Computed values

Calculations on orthorhombic Mg3SSeTe (Imm2) with GGA-PBE (remark: without LO-TO splitting) yield a highest-frequency Γ mode without LO–TO splitting of 332 cm^-1.

Calculations on hexagonal NaMg14Ta (P-6m2) with GGA-PBEsol yield a ΔHf of 0.1 eV atom⁻¹.

Calculations on a freestanding sheet of GeSc2Se2Te2 (-1% in-plane biaxial strain) with r²SCAN yield a N(E) within ~0.2 eV of EF of 0.234 states/eV per atom.

Calculations on rhombohedral CSi3 (R3m) with GGA-PBEsol yield an atomic volume of 14 A^3/atom.

Calculations on tetragonal CaTiB4C4 (P4/m) with GGA-PBEsol yield a N(E) within ~0.2 eV of EF of 0.133 states/eV per atom.

Calculations on trigonal Cd3Be3SSe5 (P3m1) (-4.5% (0001) biaxial strain) with GGA-PBE yield an atomic volume of 21 A^3/atom.

With GGA-PBEsol, we obtain for Ge3Si (P-4m2) (-1% uniaxial strain along [001]) an atomic volume of 22 A^3/atom.

With r²SCAN+rVV10, we obtain for trigonal CrHf4NbN6 (P-3m1) (+2.4% axial strain along [0001] at fixed cross-section) a net magnetization of 0.2 Bohr magnetons per atom.

With GGA-PBE, we obtain for Sr2ZrNbO6 (P4/mmm) (started as P4/mmm) a N(E) within ~0.2 eV of EF of 0.224 states/eV per atom.

Calculations on cuprite-type Ag2O with PBE+D3 yield an atomic volume of 18 A^3/atom. When it is measured, the volume is 17.98 Å³/atom (diffraction).

With GFN1-xTB (tight binding), we obtain for Al4PAs3 (Amm2) an atomic volume of 22 A^3/atom.

With GGA-PBEsol, we obtain for hexagonal ScMn6Ge6 (P6/mmm) a net magnetization of 0.9 Bohr magnetons per atom.

Calculations on monoclinic TaSbO5 (P2/m) with HSE06@PBE yield a theoretical Eg^dir of 3.281 eV.

With r²SCAN, we obtain for Cd3MnO4 (Pm-3m) (-4.5% uniaxial strain along [001]) a largest local spin magnetic moment μ_spin of 4.516 Bohr magnetons.

With PET-MAD-S 1.6 (machine-learned potential), we obtain for tetragonal SnAl2HfO6 (P4/mmm) (under an applied pressure of 6 GPa) an atomic volume of 10 A^3/atom.

With PBE+D3, we obtain for rhombohedral AuGaTe2 (R-3m) (under an applied pressure of 4 GPa) a N(E) within ~0.2 eV of EF of 0.457 states/eV per atom and an average Fermi velocity of 8.993 10⁵ m/s.

Calculations on orthorhombic Ca2ZrTiO6 (Amm2) with GGA-PBEsol yield an atomic volume of 13 A^3/atom.

With LDA, we obtain for a freestanding sheet of GeBiInTe4 (+1% in-plane biaxial strain) an average electron effective mass of 0.24 mₑ.

Calculations on rhombohedral SiGe (R-3m) (-1% (0001) biaxial strain) with PET-MAD-S 1.6 (machine-learned potential) (remark: without LO-TO splitting) yield a highest-frequency Γ mode without LO–TO splitting of 471 cm^-1. Measurements on Si0.5Ge0.5 (diamond-type random alloy, Fd-3m) find a highest zone-centre phonon of 490 cm⁻¹ (film, 300 K, Raman scattering).

With revPBE, we obtain for MnP-type NiGe a theoretical VBM–CBM gap of 0.0 eV.

With MACE-MPA-0 (machine-learned potential), we obtain for trigonal Ga2BAs3 (P3m1) (+2% (0001) biaxial strain) an energy difference ΔE with respect to the unstrained lattice of 7.536 meV/atom and an average of the two in-plane principal stresses (tension taken as positive) of 2.881 GPa.

With GGA-PBEsol, we obtain for monoclinic HfGeTi2O8 (P2) a minimum optical phonon frequency ω_min at the Γ point (imaginary modes negative) of 108.4 cm^-1, a relative permittivity εr (electronic contribution, averaged over directions) of 5.303 and a zero-frequency electronic refractive index (directional average) of 2.303.

With revTPSS, we obtain for ilmenite TiFeO3 (R-3) a theoretical VBM–CBM gap of 0.0 eV.

With GLLB-SC, we obtain for orthorhombic GeO2 (Ima2) an average electron effective mass of 0.58 mₑ.

With EAM (force field), we obtain for Ti2WCu3 (P3m1) (at 15 GPa) an atomic volume of 14 A^3/atom.

With GGA-PBEsol, we obtain for monoclinic Ta2MoC3 (C2/m) an atomic volume of 11 A^3/atom.

With r²SCAN, we obtain for cubic Ca3Ga (Fm-3m) (under an applied pressure of 2 GPa) a length of lattice vector a of 7.677 angstrom, a crystal density of 2.789 g/cc, a mean distance to the closest neighbouring atom of 3.324 angstrom, a d_min(Ca–first shell) of 3.324 angstrom, a maximum distance from Ca to its first-shell neighbors of 3.324 angstrom and a volumetric strain of -6.680 %.

With GGA-PBEsol, we obtain for orthorhombic TaWTi2Si4 (Pmm2) a ΔHf of -0.4 eV atom⁻¹.

Calculations on monoclinic ReMoO5 (Cc) (+2% (100) biaxial strain) with GGA-PBE yield a length of lattice vector a of 12.62 angstrom, a unit-cell edge length b of 4.964 angstrom, a c of 5.567 angstrom, a crystal density of 7.048 g/cc, a mean distance to the closest neighbouring atom of 1.903 angstrom and a d_min(Re–first shell) of 1.867 angstrom.

With r²SCAN, we obtain for monoclinic Sc2GaAlO6 (Cm) (-3% axial strain along [010] at fixed cross-section) a mean distance to the closest neighbouring atom of 1.904 angstrom, a d_min(Sc–first shell) of 1.946 angstrom and a maximum distance from Sc to its first-shell neighbors of 2.215 angstrom.

With GGA-PBEsol, we obtain for trigonal NbHf2C2N (P3m1) a ρλ along the c-axis of 18.78 10⁻¹⁶ Ω m².

Calculations on trigonal W2MoN3 (P3m1) (-2% (0001) biaxial strain) with PET-MAD-S 1.6 (machine-learned potential) yield an energy difference ΔE with respect to the unstrained lattice of 5.707 meV/atom and an average of the two in-plane principal stresses (tension taken as positive) of -3.756 GPa.